Computed values

1. MgSbBiS (P4/nmm), at 3 GPa: r²SCAN calculated band-gap energy 0.00 eV
2. ordered MoS1.5Se0.5 (P3m1, trigonal), +2.4% uniaxial deformation along [11-20]: PBE0@PBE calculated band-gap energy 1.80 eV [measured: MoS1.5Se0.5 (alloy, P63/mmc): optical gap = 1.79 eV (1 layer, photoluminescence)]
3. WTiC (P3m1, trigonal), under 2.5 GPa: GGA-PBE calculated band-gap energy 0.00 eV
4. Ge2Pb5C5 (P3m1, trigonal): rev-vdW-DF2 calculated band-gap energy 0.00 eV
5. MoZrS4, two-dimensional structure: RPBE calculated band-gap energy 0.00 eV
6. Ga8ScCa (C2/m, monoclinic), using the BaScGa8 cell parameters: GGA-PBEsol calculated band-gap energy 0.00 eV
7. TiMoRe2 (Fm-3m), -3% biaxial strain in the (110) plane: GGA-PBE calculated band-gap energy 0.00 eV
8. SnCdO2 (P4mm, tetragonal): rev-vdW-DF2 calculated band-gap energy 0.60 eV